Computed values

Crystal	Space group	Case	Method	Remark	Result	experiment
orthorhombic LuGe2	Cmmm, no. 65	-	GGA-PBEsol	-	near-Fermi-level density of states (DOS, window half-width ≈ 0.2 eV) 0.335 states/eV per atom	-
rhombohedral NiCu4	R-3m, no. 166	+2.4% uniaxial strain along [0001]	SCAN	-	near-Fermi-level density of states (DOS, window half-width ≈ 0.2 eV) 0.453 states/eV per atom	-
hexagonal AgAl7	P-6m2, no. 187	-	GGA-PBEsol	-	near-Fermi-level density of states (DOS, window half-width ≈ 0.2 eV) 0.393 states/eV per atom	-
ScVPSb	P63mc	+3.38% shear strain between [0001] and [11-20]	GGA-PBE	doubtful	near-Fermi-level density of states (DOS, window half-width ≈ 0.2 eV) 0.337 states/eV per atom	-
monoclinic ordered PtSi0.75Ge0.25	Pm, no. 6	-	r²SCAN	-	near-Fermi-level density of states (DOS, window half-width ≈ 0.2 eV) 0.223 states/eV per atom	-
cubic MoTi	Pm-3m, no. 221	on the lattice of NbTi	GGA-PBE	-	near-Fermi-level density of states (DOS, window half-width ≈ 0.2 eV) 1.921 states/eV per atom; average electron speed at the Fermi level 3.898 10⁵ m/s; Hill-averaged shear modulus GH 7.16 GPa; Hill-averaged Young's modulus 21.05 GPa; c11 147.0 GPa; c12 100.6 GPa	-
white tin (Sn)	-	-2.4% uniaxial strain along [110]	PBE+D3(BJ)	-	near-Fermi-level density of states (DOS, window half-width ≈ 0.2 eV) 0.467 states/eV per atom; average electron speed at the Fermi level 12.84 10⁵ m/s; strain energy Es 3.817 meV atom⁻¹; uniaxial normal stress (compression negative) -1.794 GPa	-
YInZr2N4	Cmmm	-	WC	-	near-Fermi-level density of states (DOS, window half-width ≈ 0.2 eV) 0.234 states/eV per atom	-
NiCoB2	Pmn21	-	r²SCAN	-	near-Fermi-level density of states (DOS, window half-width ≈ 0.2 eV) 0.420 states/eV per atom	-
orthorhombic RuPtPdNi	Pmmm, no. 47	-	vdW-DF-cx	-	near-Fermi-level density of states (DOS, window half-width ≈ 0.2 eV) 1.534 states/eV per atom; average electron speed at the Fermi level 2.990 10⁵ m/s	-
orthorhombic ordered Ta0.25Nb0.75C	Pmmm, no. 47	-	GGA-PBE	-	near-Fermi-level density of states (DOS, window half-width ≈ 0.2 eV) 0.346 states/eV per atom	-
PdAuSn2	P-3m1	+0.75% uniaxial strain along [0001]	GGA-PBE	-	near-Fermi-level density of states (DOS, window half-width ≈ 0.2 eV) 0.379 states/eV per atom; average electron speed at the Fermi level 8.891 10⁵ m/s; strain energy Es 0.460 meV atom⁻¹; uniaxial normal stress (compression negative) 0.704 GPa	-
B1 ZrN	-	-1.2% biaxial strain in the (001) plane	r²SCAN	-	near-Fermi-level density of states (DOS, window half-width ≈ 0.2 eV) 0.319 states/eV per atom; average electron speed at the Fermi level 10.47 10⁵ m/s; strain energy Es 7.231 meV atom⁻¹; average of the two in-plane principal stresses (tension taken as positive) -8.011 GPa	-
orthorhombic Nb3TaCN3	Pmm2, no. 25	-	optB88-vdW	-	near-Fermi-level density of states (DOS, window half-width ≈ 0.2 eV) 0.471 states/eV per atom	-
rhombohedral Hf2Zr3CN4	R-3m, no. 166	-	TPSS	-	near-Fermi-level density of states (DOS, window half-width ≈ 0.2 eV) 0.321 states/eV per atom	-
Hg2CuTi-type Mn2CoGe	-	-	GGA-PBEsol	doubtful	near-Fermi-level density of states (DOS, window half-width ≈ 0.2 eV) 0.837 states/eV per atom; average electron speed at the Fermi level 1.237 10⁵ m/s; spin polarization near the Fermi level 97.01 %; largest local spin magnetic moment μ_spin 2.651 μ_B	-
orthorhombic ThCr2B6	Immm, no. 71	-	LDA	-	near-Fermi-level density of states (DOS, window half-width ≈ 0.2 eV) 0.367 states/eV per atom	-
trigonal WSiC2	P3m1, no. 156	+1.5% shear strain between [11-20] and [1-100]	GGA-PBEsol	-	near-Fermi-level density of states (DOS, window half-width ≈ 0.2 eV) 0.394 states/eV per atom; strain energy Es 0.876 meV atom⁻¹; shearing stress 1.714 GPa	-
tetragonal CuO	P4_2/mmc, no. 131	-	r²SCAN	-	near-Fermi-level density of states (DOS, window half-width ≈ 0.2 eV) 0.538 states/eV per atom; average electron speed at the Fermi level 3.071 10⁵ m/s	-
TaSnS4	-	sheet, on the lattice of TaSnSe4	GGA-PBE	-	near-Fermi-level density of states (DOS, window half-width ≈ 0.2 eV) 0.398 states/eV per atom	-
orthorhombic LaMnSi2	Cmcm, no. 63	-	LAK	-	near-Fermi-level density of states (DOS, window half-width ≈ 0.2 eV) 0.444 states/eV per atom; spin polarization near the Fermi level -14.14 %; largest local spin magnetic moment μ_spin 3.418 μ_B	ordered moment = 2.07 μB (for Mn, 2 K, neutron powder diffraction)
RuWCN	P-6m2	-	GGA-PBE	-	near-Fermi-level density of states (DOS, window half-width ≈ 0.2 eV) 0.653 states/eV per atom	-
orthorhombic Cr2OTeI2	Pmm2, no. 25	-	r2SCAN+rVV10	-	near-Fermi-level density of states (DOS, window half-width ≈ 0.2 eV) 0.457 states/eV per atom; spin polarization near the Fermi level 84.28 %; largest local spin magnetic moment μ_spin 3.536 μ_B	-
trigonal Ta2Cr3CN4	P3m1, no. 156	-	r²SCAN	-	near-Fermi-level density of states (DOS, window half-width ≈ 0.2 eV) 0.472 states/eV per atom; spin polarization near the Fermi level 67.07 %; largest local spin magnetic moment μ_spin 0.967 μ_B	-
monoclinic ordered Zr0.4Ti0.6N	C2/m, no. 12	+2.4% uniaxial strain along [001]	GGA-PBE	-	near-Fermi-level density of states (DOS, window half-width ≈ 0.2 eV) 0.429 states/eV per atom; strain energy Es 6.456 meV atom⁻¹; uniaxial normal stress (compression negative) 8.184 GPa	-
cubic AsS	Fm-3m, no. 225	-	LDA	doubtful	near-Fermi-level density of states (DOS, window half-width ≈ 0.2 eV) 0.617 states/eV per atom; average electron speed at the Fermi level 11.83 10⁵ m/s	-
cubic Sr2TaSnO6	Fm-3m, no. 225	-	GGA-PBEsol	-	near-Fermi-level density of states (DOS, window half-width ≈ 0.2 eV) 0.199 states/eV per atom	-
tetragonal BaCaFe2O6	P4/mmm, no. 123	no spin	SCAN	-	near-Fermi-level density of states (DOS, window half-width ≈ 0.2 eV) 1.359 states/eV per atom	-
trigonal CoCuSn2	P-3m1, no. 164	-0.8% biaxial strain in the (11-20) plane	GGA-PBEsol	-	near-Fermi-level density of states (DOS, window half-width ≈ 0.2 eV) 0.617 states/eV per atom; average electron speed at the Fermi level 5.592 10⁵ m/s; strain energy Es 1.305 meV atom⁻¹	-
B2 AgZn	-	+2.25% shear strain between [001] and [110]	PW91	-	near-Fermi-level density of states (DOS, window half-width ≈ 0.2 eV) 0.243 states/eV per atom; average electron speed at the Fermi level 14.20 10⁵ m/s	-
Cr2SeTe	P4mm	-	MS2	-	near-Fermi-level density of states (DOS, window half-width ≈ 0.2 eV) 0.431 states/eV per atom; average electron speed at the Fermi level 2.970 10⁵ m/s; spin polarization near the Fermi level 29.69 %; largest local spin magnetic moment μ_spin 0.267 μ_B	-
tetragonal Mn2FeVO6	P4/mmm, no. 123	-	GGA-PBE	-	near-Fermi-level density of states (DOS, window half-width ≈ 0.2 eV) 0.300 states/eV per atom; spin polarization near the Fermi level -58.28 %; largest local spin magnetic moment μ_spin 4.515 μ_B	-